Computed values

formula & symmetry & functional & volume [Å³ per atom] & experiment \\
\hline
CsW2O6 & Fd-3m & r²SCAN & 15.3 & - \\
SrLa$_2$Fe$_2$O$_7$ (strontium lanthanum iron oxide) & I4mm & r2SCAN+U & 13.0 & - \\
CsIr2GeSb & I4mm & r²SCAN & 26.7 & - \\
Cs$_2$AuI$_7$ (cesium gold iodide) & I4/mmm & r2SCAN+rVV10 & 45.9 & - \\
LiAlTe$_2$ (lithium aluminum telluride) & R3m & r2SCAN+D3 & 28.9 & - \\
Cs$_2$GeF$_6$ & P6$_3$mc & GGA-PBE & 20.6 & Cs2GeF6 (Fm-3m): volume = 20.18 Å³/atom (diffraction) \\
KNaAl$_2$Te$_4$ (potassium sodium aluminum telluride) & I-4 & HSE & 35.5 & - \\
NiMoF$_6$ (nickel molybdenum fluoride) & R-3 & r2SCAN+U & 12.9 & - \\